DFT results

Within r2SCAN meta-GGA, Fe$_{4}$TaHf (P-3m1, No. 164) is found to have a largest atomic moment of 2.58 μB, a magnetisation of 1.10 T, a size of the spin polarisation at Fermi level of 31 % and a lead of parallel spins over the best other order of 21 meV per magnetic atom.
Ca2PtRhO6 (P21/c) was studied in r2SCAN meta-GGA (remark: the magnetic order is undecided), where its largest atomic moment equals 0.47 μB, its magnetisation equals 0.00 T and its lead of parallel spins over the best other order equals -1 meV per magnetic atom.
Within r2SCAN+rVV10, gamma-Ti3O5 (C2/c) is found to have a largest atomic moment of 0.51 μB, a magnetisation of 0.27 T and a lead of parallel spins over the best other order of 4 meV per magnetic atom.
Within r2SCAN+U, WScO$_{4}$ (Cmmm, No. 65) is found to have a largest atomic moment of 0.45 μB, a magnetisation of 0.00 T and a lead of parallel spins over the best other order of -2 meV per magnetic atom.
Al$_{20}$FeY$_{11}$O$_{48}$ (F222, No. 22) was studied in r2SCAN meta-GGA (remark: the magnetic order is undecided), where its largest atomic moment equals 4.00 μB, its magnetisation equals 0.07 T and its lead of parallel spins over the best other order equals 0.0 meV per magnetic atom.
Y15NiGe16O56 (Cm) was studied in r2SCAN meta-GGA, where its largest atomic moment equals 0.90 μB and its magnetisation equals 0.01 T.
Within r2SCAN+U, NiCu$_{2}$SiO$_{5}$ (C2/m, No. 12) is found to have a largest atomic moment of 1.71 μB, a magnetisation of 0.00 T and a lead of parallel spins over the best other order of -6 meV per magnetic atom.
spinel MnO$_{2}$ was studied in r2SCAN meta-GGA, where its largest atomic moment equals 2.50 μB, its magnetisation equals 0.00 T and its lead of parallel spins over the best other order equals -8 meV per magnetic atom. As measured, MnO2 (rutile, P42/mnm) has an ordered moment of 2.34 μB (for Mn, neutron scattering).